Calculated properties

Calculations on SSeW in No. 187 (+2.4% isotropic strain within the (0001) plane) with PBE+D3(BJ) yield a volume of 19.4 Å³/atom. With MACE-MPA-0 (machine-learned potential), we obtain for CoFeNi2 in No. 225 a volume of 11.4 Å³/atom. With DFT (PBEsol), we obtain for CaHf2O6Sr in No. 123 a volume of 13.5 Å³/atom. Calculations on Bi2CaMg2 in No. 164 ([0001] axis strained uniaxially by +3%) with r2SCAN+D3(BJ) yield a volume of 30.2 Å³/atom. In the lab, unstrained Bi2CaMg2 (P-3m1) shows a volume of 29.76 Å³/atom (diffraction). With rev-vdW-DF2, we obtain for N2NbTi in No. 25 a volume of 10.4 Å³/atom. Calculations on NaGa4 in I4/mmm (-2.4% biaxial strain in the (001) plane) with DFT (PBE) yield a volume of 20.3 Å³/atom. Measurements on unstrained NaGa4 (I4/mmm) find a volume of 19.96 Å³/atom (diffraction). With MACE-MPA-0+D3(BJ) (machine-learned potential), we obtain for Mg2SSe in No. 115 (+2% isotropic strain within the (001) plane) a volume of 24.6 Å³/atom. With r2SCAN meta-GGA, we obtain for GaAlAsSb in P3m1 (+3.6% uniaxial strain along [1-100]) a volume of 26.6 Å³/atom.